Calculated properties

When ScIn2Al2Sb5 (R3m) is calculated with PET-OMAD-S (machine-learned potential), the volume is 32 Å³/atom.

When CuAlSe2 (P4_2/m) is calculated with PBEsol+D3 (remark: doubtful: it includes the strain energy of another functional's geometry), the energy of formation is -0.4 eV/atom.

When GaTaO4 (P1) is calculated with HSE06 hybrid DFT, the computed band gap is 4.6 eV. Measurements on GaTaO4 (P2/c) find a band gap of 4.61 eV (powder, diffuse reflectance).

We ran HSE06 hybrid DFT on Ni3Pt5Si4 (I-42m) (ordered I-42m structure with 75% unlike-atom pairs) (remark: doubtful: it includes the strain energy of another functional's geometry) and found that its energy of formation is -0.7 eV/atom.

When orthorhombic tridymite (SiO2) (C222_1) ([100] axis strained by +2%, remaining dimensions unchanged) is calculated with Tersoff (force field), the energy relative to the unstrained cell is 1.760 meV/atom and the uniaxial stress, positive in tension is 1.776 GPa.

We ran DFT (PBEsol) on Sr2ZrO2Se2 (I4/mmm) and found that its volume is 20 Å³/atom.

We ran DFT-LDA on WMnFeGa (P-43m) and found that its computed band gap is 0.0 eV.

When MnW5 (Cmmm) (magnetic ordering: ferromagnetic) is calculated with r2SCAN meta-GGA (remark: doubtful: it includes the strain energy of another functional's geometry), the energy of formation is 0.1 eV/atom.

We ran r2SCAN meta-GGA on layered perovskite Sr2MoO4 (I4/mmm) (+1% uniaxial strain along [001]) and found that its lattice constant a is 3.890 Å, its lattice constant c is 13.09 Å, its density is 5.619 g/cm³, its mean distance to the nearest neighbour is 2.145 Å, its shortest distance from Mo to its first shell of neighbours is 1.945 Å and its longest distance from Mo to its first shell of neighbours is 2.129 Å. Experimentally, unstrained Sr2MoO4 (K2MgF4 type, I4/mmm) has a = 3.92, c = 12.84 Å.

When TiPt5P (P4/mmm) (+1% biaxial strain in the (001) plane) is calculated with OFR2, the volume is 15 Å³/atom.

When SiCl3 (R-3) (under biaxial strain of -1.6% in the (0001) plane) is calculated with r2SCAN+rVV10, the hole mass (harmonic mean over directions) is 2.656 m_e.

We ran HSEsol on ordered K0.5Rb0.5SeO4F (P1) (-3% biaxial strain in (010), no Poisson relaxation) and found that its computed smallest direct gap is 5.161 eV.

When Nb3W3Ga2 (R32) is calculated with DFT-LDA, the density of states within about 0.2 eV of the Fermi level is 1.015 states/eV per atom.

We ran r2SCAN-L on Ti4MoC2N3 (R3m) and found that its density of states within about 0.2 eV of the Fermi level is 0.407 states/eV per atom.

We ran PBEsol+D3(BJ)+SOC on Ba4AsS3 (Pm-3m) and found that its computed band gap is 0.0 eV.

We ran DFT (PBEsol) on KZnBi (P4/nmm) and found that its computed band gap is 0.0 eV.

We ran LAK on CdZrSi2O7 (C2) and found that its onset of strong absorption (10 per μm) is 5.386 eV, its reflectance at 589 nm is 8.491 %, its refractive index at 589 nm is 1.822, its extinction coefficient at 589 nm is 0.000, its refractive index at 193 nm is 1.911 and its extinction coefficient at 193 nm is 0.751.

When MgHg2Te3 (Imm2) is calculated with DFT (PBEsol), the lowest optical phonon at the zone centre (negative if imaginary) is 23.63 cm⁻¹.

We ran DFT (PBEsol) on CrPt5 (Pm) and found that its density of states within about 0.4 eV of the Fermi level is 1.268 states/eV per atom and its largest spin moment on one atom is 2.449 μB.

When Li2AgF3 (P-3m1) (under an applied pressure of 3 GPa) is calculated with PET-OMAD-S (machine-learned potential), the volume is 10 Å³/atom.

When Ag3BrI2 (Imm2) is calculated with GFN1-xTB (tight binding) (remark: without LO-TO splitting), the top optical phonon is 152 cm-1.

When SnPbCd2Br4I4 (P-1) (under biaxial strain of +2.25% in the (100) plane) is calculated with r2SCAN+rVV10+SOC, the computed band gap is 2.2 eV.

We ran DFT (PBEsol) on B7Bi3As2Sb2 (R3m) (remark: doubtful: the gap is so narrow that the bands may be inverted) and found that its mean electron mass is 0.21 m_e.

We ran r2SCAN meta-GGA on GeIn2Te4 (I-4) and found that its computed smallest direct gap is 1.317 eV.

We ran HSE06 hybrid DFT on Cu3AgO4 (P2) (remark: doubtful: it includes the strain energy of another functional's geometry) and found that its energy of formation is -0.2 eV/atom.

When Ag2Si3 (P6_3/mmc) is calculated with DFT-LDA (remark: doubtful: it includes the strain energy of another functional's geometry), the energy of formation is 0.4 eV/atom.

When CoAuCu2In8 (I4/mmm) is calculated with PET-OMat-S (machine-learned potential), the lowest optical phonon at the zone centre (negative if imaginary) is 56.78 cm⁻¹.

We ran r2SCAN meta-GGA on Rb2CdPb (Cmcm) and found that its volume is 43 Å³/atom.

We ran DFT (PBEsol) on ordered Hf0.8Zr0.2Mn (P4/mmm) (antiferromagnetic order between adjacent (100) planes) and found that its largest spin moment on one atom is 0.348 μB.

We ran HSE06+D3 on CS2 (P4_2/mnm) (under biaxial strain of +1.5% in the (001) plane) and found that its lowest optical phonon at the zone centre (negative if imaginary) is 36.57 cm⁻¹.

When YMnRh2 (P4/mmm) is calculated with SCAN, the density of states within about 0.2 eV of the Fermi level is 0.425 states/eV per atom, the mean Fermi velocity is 5.322 10⁵ m/s, the spin polarisation near the Fermi level is 10.39 % and the largest spin moment on one atom is 3.987 μB.

When ordered W3Te0.5S1.5 (Amm2) is calculated with mBEEF (remark: doubtful: it includes the strain energy of another functional's geometry), the energy of formation is 0.2 eV/atom.